Computed values

r2SCAN meta-GGA run on tetragonal Hf₅Cu₃ (P4/mmm, No. 123) finished: cell volume per atom = 18 Å3/atom
r2SCAN meta-GGA run on Sc3Mg (P4/mmm) finished: cell volume per atom = 24 Å3/atom
r2SCAN meta-GGA run on tetragonal PtCuIn₄ (P4/mmm, No. 123) finished: cell volume per atom = 21 Å3/atom
r2SCAN meta-GGA run on orthorhombic BaSr₄Zn₂ (Cmmm, No. 65) finished: cell volume per atom = 42 Å3/atom
r²SCAN+rVV10 run on SbP3Se9 (Cc) finished: cell volume per atom = 30 Å3/atom
r2SCAN meta-GGA run on cubic Sc₂NiPt (Fm-3m, No. 225) finished: cell volume per atom = 17 Å3/atom
r²SCAN+rVV10 run on tetragonal Ba₂Br₃Cl (P-4m2, No. 115) finished: cell volume per atom = 36 Å3/atom
r²SCAN+U run on cubic Fe₂Pt₂O₇ (Fd-3m, No. 227) finished: cell volume per atom = 10 Å3/atom
r2SCAN meta-GGA run on InPF6 (R-3m) finished: cell volume per atom = 15 Å3/atom
r²SCAN+rVV10 run on rhombohedral K₃Ce₃HfS₈ (R-3m, No. 166) finished: cell volume per atom = 29 Å3/atom
r2SCAN meta-GGA run on orthorhombic YbPtH₄ (Cmcm, No. 63) finished: cell volume per atom = 10 Å3/atom
r2SCAN meta-GGA run on orthorhombic MnPd₃Ge₂ (Pnma, No. 62) finished: cell volume per atom = 15 Å3/atom
r²SCAN+rVV10 run on RbIn2SnBr5 (Cmc21) finished: cell volume per atom = 38 Å3/atom
r2SCAN meta-GGA run on Mg2RuSn (P63/mmc) finished: cell volume per atom = 19 Å3/atom
r²SCAN+U run on triclinic Li₅Cu₃Ni₂O₁₀ (P-1, No. 2) finished: cell volume per atom = 8 Å3/atom
r2SCAN meta-GGA run on tetragonal HfTiO₄ (I4₁/a, No. 88) finished: cell volume per atom = 11 Å3/atom
r2SCAN meta-GGA run on monoclinic Yb₂RhIrO₆ (C2/m, No. 12) finished: cell volume per atom = 11 Å3/atom
r²SCAN+rVV10 run on tetragonal Fr₂CuO₂ (I4/mmm, No. 139) finished: cell volume per atom = 27 Å3/atom
r2SCAN meta-GGA run on cubic AgZn₄Al (F-43m, No. 216) finished: cell volume per atom = 15 Å3/atom
r2SCAN meta-GGA run on Zr2Ta3Fe (P63/mmc) finished: cell volume per atom = 19 Å3/atom
r2SCAN meta-GGA run on monoclinic Sc₆CSe₃S₂ (C2/m, No. 12) finished: cell volume per atom = 18 Å3/atom
r2SCAN meta-GGA run on Mg2ZnIn3 (Cm) finished: cell volume per atom = 22 Å3/atom
r²SCAN+rVV10 run on triclinic C₁₇H₁₃FO₂ (P-1, No. 2) finished: cell volume per atom = 9 Å3/atom
r2SCAN meta-GGA run on tetragonal RbNbO₃ (P4mm, No. 99) finished: cell volume per atom = 16 Å3/atom [measured: RbNbO3 (P-1): volume 17.24 Å³/atom (diffraction)]
r2SCAN meta-GGA run on monoclinic LaCrO₄Br (C2/m, No. 12) finished: cell volume per atom = 19 Å3/atom
r2SCAN meta-GGA run on orthorhombic YNiIr₂Si₂ (Imma, No. 74) finished: cell volume per atom = 15 Å3/atom
r2SCAN meta-GGA run on Rb2K3WO6 (C2/m) finished: cell volume per atom = 18 Å3/atom
r2SCAN meta-GGA run on tetragonal Ni₂PtZn₄ (I4/mmm, No. 139) finished: cell volume per atom = 14 Å3/atom
r2SCAN meta-GGA run on orthorhombic La₂TaON₃ (Immm, No. 71) finished: cell volume per atom = 15 Å3/atom
r2SCAN meta-GGA run on tetragonal TiRhIn (P4/mmm, No. 123) finished: cell volume per atom = 17 Å3/atom
r²SCAN+U run on triclinic Cu₂Co₃O₈ (P-1, No. 2) finished: cell volume per atom = 9 Å3/atom
r2SCAN meta-GGA run on monoclinic Sr₂Ag₄Zn (P2₁/m, No. 11) finished: cell volume per atom = 24 Å3/atom